Simulation summary

crystal; space group; case; functional; result; experimental value
monoclinic Cd2 Hf1 O4; C2/m; (001) biaxial strain, ε = +1.5%; DD-RSH-CAM; calculated bandgap energy 4.3 eV; -
tetragonal Cd1 Cs2 O2; I4/mmm; -; LDA; calculated bandgap energy 1.8 eV; -
Al3As2Sb; P3m1; -; B3LYP; calculated smallest valence-to-conduction band gap at the same k-point 1.671 eV; -
tetragonal F4 In2 Pb1; I4/mmm; -; r²SCAN+rVV10; formation enthalpy -2.2 eV per atom; -
In2Ga2PSb3; P3m1; -; PET-MAD-S 1.6 (machine-learned potential); cell volume per atom 30 Å3/atom; -
beta-cristobalite SiO2; I-42d; +0.8% biaxial strain in the (001) plane; r²SCAN; calculated smallest valence-to-conduction band gap at the same k-point 6.478 eV; unstrained SiO2 (P42/mnm): optical gap = 8.75 eV (single crystal, 290 K, optical absorption threshold)
tetragonal Si1 Ti1 Y1; P4/nmm; -; PBEsol; electrical resistivity at 300 K 64 μΩ·cm; -
CsYSSe; R3m; -; MS-B86bl; calculated smallest valence-to-conduction band gap at the same k-point 3.070 eV; -